Computed values

PBE+D3(BJ) run on InAl4P3As2 (R3m), (11-20) surface, 8.0 Å film finished: theoretical band gap = 1.3 eV
DFT (PBEsol) run on wolframite-type MnMoO₄ finished: max. atomic spin moment ms = 3.625 Bohr magnetons
DFT (PBEsol) run on BaNCSCl (P2₁/m), (010) surface, thickness t = 11.4 Å finished: electron affinity = 1.7 eV
DFT (PBEsol) run on InTe (C2/m) finished: average volume per atom = 30 A^3/atom [measured: InTe (Fm-3m): volume = 29.22 Å³/atom (diffraction)]
SevenNet-0 (machine-learned potential) run on HfTiO₄ (I4̄m2), F at the O position (next to 2 Hf and 1 Ti), 1-in-20 replacement finished: substitution energy = -0.1 eV
DFT (PBE) run on FeB-type HfSi, (100) surface, thickness t = 13.6 Å (remark: doubtful: it includes the strain energy of another functional's geometry) finished: surface energy γ = 2.5 J/m2
DFT (PBE) run on NaSn₂As₂ (R3̄m), (112̄0) surface, thickness t = 8.1 Å finished: electron work function = 4.4 eV
DFT (PBE) run on Nb₃MoCo₈ (P4̄m2) finished: density of states within about 0.4 eV of the Fermi energy = 1.609 states/eV per atom, spin polarisation near the Fermi level = -10.03 %, max. atomic spin moment ms = 0.487 Bohr magnetons, enthalpy of mixing ΔH_mix from the Fd3̄m end members NbCo₂ and MoCo₂ = 1.599 meV atom⁻¹
PBE+D3(BJ) run on Bi5SbTe9 (Cm) finished: average volume per atom = 33 A^3/atom
r2SCAN meta-GGA run on filled skutterudite EuRu₄P₁₂, Os at the Ru position, 1-in-8 replacement (remark: doubtful) finished: density of states within about 0.4 eV of the Fermi energy = 0.302 states/eV per atom, spin polarisation near the Fermi level = 28.73 %
SevenNet-0 (machine-learned potential) run on CaF2-type CoSi₂, As at the Si position, 1-in-16 replacement finished: substitution energy = 0.3 eV
DFT (PBEsol) run on Ni₃Ge₂ (P6̄m2), (112̄0) surface, thickness t = 7.7 Å finished: avg. NN distance rNN = 2.338 Å, distance between the top and bottom atomic planes of the slab = 6.120 Å, closest atom–atom distance = 2.215 Å